{"compound": "InGaAl2Sb4", "space_group": "P3m1", "system": "(0001) plane strained biaxially by -1%", "method": "PET-MAD-S 1.6 (machine-learned potential)", "remark": "without LO-TO splitting", "highest Γ-point phonon frequency [cm^-1]": 325}
{"compound": "MgZn2Te3", "space_group": "P3m1", "method": "r²SCAN0", "calculated minimum vertical band gap [eV]": 3.095}
{"compound": "ZrTiAs2Br2", "system": "two-dimensional crystal", "method": "PBE", "lattice parameter a [Å]": 3.592, "unit-cell edge length b [Å]": 6.444, "mean nearest-neighbour (NN) spacing [Å]": 2.597, "z_max − z_min of the atomic positions [Å]": 3.376}
{"compound": "Li2CdFeO3", "space_group": "P42/mnm", "method": "r2SCAN", "largest local magnetic moment (spin contribution) [μB]": 3.640}
{"compound": "MgAu2P", "space_group": "Cmcm", "method": "AM05", "calculated E_g [eV]": 0.00}
{"compound": "antiperovskite Y3InC", "system": "(110) plane strained biaxially by -1.2%", "method": "r2SCAN", "atomic volume [Å3/atom]": 23.4}
{"compound": "SnSiO4", "space_group": "R-3m", "system": "at a pressure of 4 GPa", "method": "r2SCAN", "atomic volume [Å3/atom]": 21.6}
{"compound": "WMoSe4", "space_group": "P-6m2", "system": "(0001) plane strained biaxially by +4.5%", "method": "PBE+D3(BJ)", "out-of-plane strain normal to (0001) [%]": -1.675}
{"compound": "MgCuPBr", "space_group": "R3m", "system": "fixed MgCuPCl cell", "method": "PBE+D3(BJ)", "mean nearest-neighbour (NN) spacing [Å]": 2.434, "average distance from the Br site to its 3 nearest neighbors [Å]": 2.650}
{"compound": "VFePt3Ni3", "space_group": "P-4m2", "method": "RPBE", "electronic DOS in a window of about ±0.2 eV centered on the Fermi energy [states/eV per atom]": 0.826, "DOS spin polarization near E_F [%]": -9.39, "largest local magnetic moment (spin contribution) [μB]": 3.220}
{"compound": "GeF2", "space_group": "P212121", "method": "SCAN", "remark": "doubtful: it includes the strain energy of another functional's geometry", "formation energy from the elements [eV per atom]": -2.19, "expt.": "formation enthalpy -157.35 kcal/mol, or -2.2745 eV/atom (298 K)"}
{"compound": "InAlPAs", "space_group": "R3m", "system": "strained +6.75% in shear between [1-100] and [0001]", "method": "PBE+D3", "remark": "without LO-TO splitting", "highest Γ-point phonon frequency [cm^-1]": 379}
{"compound": "GeSiO4", "space_group": "Cmmm", "system": "(001) biaxial strain, ε_∥ = +2%, ε_⊥ = 0", "method": "HSE06@PBE", "calculated E_g [eV]": 4.57}
{"compound": "Al4P2AsSb", "space_group": "P-42m", "system": "uniaxial strain ε = -2.4% along [110]", "method": "GFN1-xTB (tight binding)", "atomic volume [Å3/atom]": 22.0}
{"compound": "TlGaBi2", "space_group": "P4/mmm", "system": "fixed TlInBi2 cell", "method": "PBE+SOC", "electronic DOS in a window of about ±0.2 eV centered on the Fermi energy [states/eV per atom]": 0.549}
{"compound": "ZrW", "space_group": "Cmmm", "system": "on the lattice of ZrTa", "method": "PBEsol", "shear sound speed (polycrystalline) [km s⁻¹]": 1.821, "Debye temperature Θ_D from the average sound velocity [K]": 227.1}
{"compound": "Ga5N2As3", "space_group": "C2", "system": "(100) plane strained biaxially by -3%", "method": "PBEsol", "lattice parameter a [Å]": 11.31, "unit-cell edge length b [Å]": 5.024, "unit-cell parameter c [Å]": 7.881, "mass per unit volume [g/cm^3]": 5.990, "mean nearest-neighbour (NN) spacing [Å]": 2.095, "d_min(N–first shell) [Å]": 1.953}
{"compound": "Pd2RuPtSi8", "space_group": "Pmm2", "method": "PBE", "atomic volume [Å3/atom]": 15.9}
{"compound": "LaAu3SiAl", "space_group": "P2/m", "system": "fixed LaAu3GaAl cell", "method": "PBE", "electronic DOS in a window of about ±0.2 eV centered on the Fermi energy [states/eV per atom]": 0.386}
{"compound": "KGdGeS4", "space_group": "P21", "method": "PBE+U", "atomic volume [Å3/atom]": 26.7}
{"compound": "Ge2Si", "space_group": "Fm-3m", "system": "fixed Pt2Si cell", "method": "PBE", "calculated E_g [eV]": 0.00}
{"compound": "Ga2AlP3", "space_group": "I-4m2", "system": "(001) plane strained biaxially by -0.75%", "method": "PBE+D4", "calculated minimum vertical band gap [eV]": 1.847}
{"compound": "GeC", "space_group": "P6_3/mmc", "method": "PBE", "calculated E_g [eV]": 0.18}
{"compound": "HfSeTe", "system": "two-dimensional crystal, +2.4% in-plane biaxial strain", "method": "HSE03", "calculated E_g [eV]": 0.59}
{"compound": "Cs3LaBr6", "space_group": "Fm-3m", "method": "PBEsol", "remark": "doubtful", "m_h* (harmonic average over directions) [mₑ]": 2.526}
{"compound": "HfSe2", "system": "two-dimensional crystal", "method": "PBEsol", "lattice parameter a [Å]": 3.707, "mean nearest-neighbour (NN) spacing [Å]": 2.654, "z_max − z_min of the atomic positions [Å]": 3.140}
{"compound": "Ge4S6TeSe", "space_group": "Pm", "method": "PBE+D3(BJ)", "mass per unit volume [g/cm^3]": 4.572, "mean nearest-neighbour (NN) spacing [Å]": 2.449, "lattice parameter a [Å]": 6.101, "unit-cell edge length b [Å]": 3.429, "unit-cell parameter c [Å]": 11.97, "conventional unit cell angle β [°]": 91.50}
{"compound": "InF3", "space_group": "Pm-3m", "method": "r2SCAN", "atomic volume [Å3/atom]": 17.8, "expt.": "InF3 (R-3c): volume 15.19 Å³/atom (diffraction)"}
{"compound": "MgZn7O8", "space_group": "R3m", "method": "PBE", "formation energy from the elements [eV per atom]": -1.56}
{"compound": "Fe2VO5", "space_group": "Cmcm", "method": "PBE+U", "largest local magnetic moment (spin contribution) [μB]": 4.290}
{"compound": "rhombohedral perovskite CsGeI3", "method": "PBEsol", "mass per unit volume [g/cm^3]": 4.867, "mean nearest-neighbour (NN) spacing [Å]": 3.093, "lattice parameter a [Å]": 8.253, "unit-cell parameter c [Å]": 10.17, "average distance from the I site to its 2 nearest neighbors [Å]": 2.928, "expt.": "a = 8.358, c = 10.61 Å (293 K, diffraction)"}
{"compound": "K3Cl2I", "space_group": "P-6m2", "system": "at a pressure of 8 GPa", "method": "GW (G0W0@LDA)", "calculated minimum vertical band gap [eV]": 5.415}